Calculations on C6H12N2S4Sn [C2/c, No. 15] with TASK yield a calculated band gap of 3.50 eV.
With HSEsol, we obtain for Cu4Ge [P4/nbm, No. 125] a calculated band gap of 0.00 eV.
Calculations on HfCuGa [P-62m] with GGA-PBEsol yield a calculated band gap of 0.00 eV.
Calculations on In3Al2Sb3As2 [Cm, No. 8] with PBE0 yield a calculated band gap of 1.38 eV.
With r²SCAN+SOC, we obtain for Sc3Cu2Li [P4/mmm] a calculated band gap of 0.00 eV.
With HSE06+D3(BJ), we obtain for C10H10Cl4N2Pt [C2/m] (at 1.5 GPa) a calculated band gap of 2.10 eV.
With HSE06+D3(BJ), we obtain for C16H11ClO [P1, No. 1] (+1% biaxial strain in the (001) plane, other dimensions held) a calculated band gap of 3.08 eV.
With HSE06+D3(BJ), we obtain for C10Br8N2 [P21/c, No. 14] (at 1 GPa) a calculated band gap of 3.33 eV.
With HSE, we obtain for Na6SnS4 [P63mc] a calculated band gap of 1.73 eV.
Calculations on MgNa2SiSe4 [I-42m, No. 121] with HSE yield a calculated band gap of 2.48 eV.
Calculations on ordered Al0.5In0.5S [R3m, No. 160] with GGA-PBEsol yield a calculated band gap of 0.00 eV.
Calculations on GeI3 [R-3, No. 148] (+3% biaxial strain in the (10-10) plane, other dimensions held) with GW (G0W0 from r²SCAN) yield a calculated band gap of 4.09 eV.
With HSE, we obtain for Ga4AlP5 [I-4m2] (at 4.5 GPa) a calculated band gap of 2.19 eV.
With TM, we obtain for Hf3Pd2Al3 [P-62m] (on the lattice of Hf3Pd2In3) a calculated band gap of 0.00 eV.
With HSE06+D3(BJ), we obtain for SeS [C2, No. 5] a calculated band gap of 2.45 eV.
With GGA-PBEsol, we obtain for La2Au6Tl [P-3m1, No. 164] a calculated band gap of 0.00 eV.
Experimentally, TiSe2 (1T, normal state (1x1x1), P-3m1) at ambient pressure has a band gap of 0.07 eV (300 K, earlier equilibrium experiments). Calculations on TiSe2 [P63mc, No. 186] (at 3 GPa) with OFR2 yield a calculated band gap of 0.00 eV.
Calculations on In3AsS3 [Cm, No. 8] (-2.25% biaxial strain in the (010) plane) with HSE yield a calculated band gap of 1.40 eV.
Calculations on Pb4SnSeTe4 [I4/mmm] with HSE yield a calculated band gap of 0.76 eV.
Calculations on BaCaNH [P63mc, No. 186] with DD-r²SCANH yield a calculated band gap of 2.98 eV.
Calculations on Cd2HgMg2S4Se [C2, No. 5] (C2 order with 61% unlike pairs) with HSE yield a calculated band gap of 0.54 eV.
Calculations on Ta3Cr3C2N4 [P3m1, No. 156] with HSE yield a calculated band gap of 0.00 eV.
Calculations on C4H12Br6O4Ta2 [P-1] with DD-RSH-CAM yield a calculated band gap of 5.07 eV.
Calculations on LiC2O2 [C2/m, No. 12] with HSE yield a calculated band gap of 3.74 eV.